wurtzite BAs, at 4 GPa by r2SCAN (remark: without LO-TO splitting) → highest optical phonon frequency at Γ 733 cm^-1; vs experiment: BAs (zinc blende, F-43m) at ambient pressure: highest zone-centre phonon 697.7 cm⁻¹ (single crystal, Raman spectroscopy)
Se5S3 (P1), at 6 GPa by HSE06+D3 (remark: without LO-TO splitting) → highest optical phonon frequency at Γ 437 cm^-1
ZnPbSe2 (Cm) by PET-OMAD-S (machine-learned potential) (remark: without LO-TO splitting) → highest optical phonon frequency at Γ 219 cm^-1
HgAcO6I (P312), +3% biaxial strain in the (0001) plane, other dimensions held by r2SCAN (remark: without LO-TO splitting) → highest optical phonon frequency at Γ 669 cm^-1